DFT results

## calcite-type GaBO3 [R-3c], neutral B vacancy, 40-atom cell, from the pure elements
LAK results
remark: doubtful: it includes the strain energy of another functional's geometry
formation energy: 10.8 eV

## BiSbSe2Te, I substitutional on Te in a sheet, 25% I doping
DFT-r2SCAN results
remark: doubtful: the moment doesn't fit the electron count, so bands are partly filled on this k-mesh
net spin moment of the cell: 0.556 μB
largest spin moment on one atom: 0.040 μB

## WAs2 [C2/m], (110) surface, 12.4 Å film
DFT-PBE results
work function: 4.8 eV

## GaAlO3 [No. 148]
optB88-vdW results
calculated band gap: 4.1 eV
measured: GaAlO3 (alloy, R-3c): band gap = 6.45 eV (film, XPS energy-loss onset)

## (110) chalcopyrite silver gallium disulfide surface, film 4.0 angstroms in thickness
DFT (LDA) results
surface energy: 0.5 J/m²

## In3Ga5N8 [No. 156], Zn substitutional on In (site 2 of 3), 11.1% Zn doping
DFT-PBE results
remark: doubtful
net spin moment of the cell: 0.115 μB
largest spin moment on one atom: 0.013 μB

## zirconium(III) nitride [No. 194], neutral vacant Zr site, N-rich limit, 36-atom supercell
DFT-r2SCAN results
formation energy: 0.3 eV

## ScZnGaO4 [No. 160]
DFT (LDA) results
lattice constant a: 3.242 Å
lattice constant c: 25.26 Å

## CoPd [P-6m2], (11-20) surface, 6.6 Å film
DFT-PBEsol results
density of states within about 0.2 eV of the Fermi level: 1.322 states/eV per atom
spin polarisation near the Fermi level: -73.60 %
largest spin moment on one atom: 2.037 μB

## Ga3AlAs4 [No. 6], Zn substitutional on Ga (site 2 of 3), 8.33% Zn doping
PBE+D3(BJ) results
calculated widest gap near the Fermi level: 0.439 eV
calculated gap between filled and empty levels: 0.000 eV
measured: Ga0.75Al0.25As (alloy, F-43m): band gap = 1.81 eV (film, 300 K, direct, reflectivity)

## HfSiO4 [P63mc]
MACE-MPA-0 (machine-learned potential) results
formation energy: -3.2 eV per atom
measured: HfSiO4 (I41/amd): formation enthalpy = -3.542 eV/atom (powder, 298 K, drop solution calorimetry)

## (11-20) HfZrCN surface [No. 160], film 9.7 angstroms in thickness
rev-vdW-DF2 results
remark: doubtful: it includes the strain energy of another functional's geometry
surface energy: 3.5 J/m²

## Ga4TeSeS2, 2D sheet
SevenNet-0 (machine-learned potential) results
remark: doubtful: the cell and its end members may not have kept one structure
energy of mixing from Ga2SeS and Ga2TeS as such sheets: -8.305 meV/atom

## (110) muriate of potash surface, film 11.0 angstroms in thickness
DFT (LDA) results
surface energy: 0.4 J/m²
measured: KCl (Fm-3m): mean surface energy = 0.11 J/m² (298 K)

## (11-20) Si2CGe surface [No. 156], film 5.2 angstroms in thickness
PET-OMAD-S (machine-learned potential) results
surface energy: 0.7 J/m²

## (001) ThPd surface [No. 62], film 8.7 angstroms in thickness
DFT-PBEsol results
remark: doubtful
density of states within about 0.2 eV of the Fermi level: 1.113 states/eV per atom

## (10-10) hexagonal dipalladium silicide surface, film 22.2 angstroms in thickness
DFT-PBEsol results
remark: doubtful: it includes the strain energy of another functional's geometry
surface energy: 1.9 J/m²

## MnP-type NiSi [Pnma], (110) surface, 8.4 Å film
r2SCAN+rVV10 results
calculated band gap: 0.0 eV
measured: bulk NiSi (Pnma): band gap = 0 eV (metallic, no gap)

## D019 WCo3 [P63/mmc], (0001) surface, 8.2 Å film
PW91 results
density of states within about 0.2 eV of the Fermi level: 0.944 states/eV per atom
spin polarisation near the Fermi level: -48.13 %
largest spin moment on one atom: 0.679 μB

## (001) theta-CuGa2 surface [No. 123], film 17.3 angstroms in thickness
DFT-PBE results
remark: doubtful: it includes the strain energy of another functional's geometry
surface energy: 0.8 J/m²

## Mg3Lu [No. 221]
DFT-PBE results
density of states within about 0.2 eV of the Fermi level: 0.752 states/eV per atom
mean Fermi velocity: 5.379 10⁵ m/s

## Zn2STe [P3m1], neutral Te-on-S antisite, 36-atom cell, from the pure elements
DFT-PBEsol results
remark: doubtful
formation energy: 0.7 eV

## Sn4S6TeSe [Pm]
PBE+D3(BJ) results
formation energy: -0.4 eV per atom

## Pt10AuAlAsP [No. 25]
DFT-r2SCAN results
remark: doubtful: it includes the strain energy of another functional's geometry
energy of mixing from Pt10AuAlP2 and Pt10AuAlAs2 in the Pmmm structure: 3.312 meV/atom

## (11-20) Al2CS surface [No. 160], film 13.8 angstroms in thickness
r2SCAN+D3(BJ) results
calculated smallest direct gap: 1.186 eV

## (11-20) wurtzite SiGe surface [No. 186], 5.8 Å film with H-terminated surfaces
DFT (LDA) results
electron affinity: 2.8 eV

## (110) Ti2MoAl surface [No. 225], film 4.4 angstroms in thickness
DFT (LDA) results
density of states within about 0.2 eV of the Fermi level: 1.596 states/eV per atom

## diantimony triselenide [No. 62], 2D sheet, 1 ML
DFT (LDA) results
electron affinity: 4.5 eV
measured: Sb2Se3 (Pnma): electron affinity = 4.15 eV

## lutetium scandium oxide [No. 156]
DFT (LDA) results
lattice constant a: 3.428 Å
lattice constant c: 5.506 Å
density: 7.940 g/cm³
mean distance to the nearest neighbour: 2.120 Å
shortest distance between two atoms: 2.030 Å

## TiPtSe2Te2 [No. 6], neutral vacant Se site (next to 1 Pt and 2 Ti), supercell size: 24 atoms
rev-vdW-DF2 results
density of states within about 0.4 eV of the Fermi level: 0.361 states/eV per atom

## orthorhombic nickel monogermanide [No. 62]
PET-OMat-S (machine-learned potential) results
volume: 14 Å³ per atom
measured: volume = 13.40 Å³/atom (diffraction)

## Ga2S2Se [No. 44]
DFT (LDA) results
calculated smallest direct gap: 0.299 eV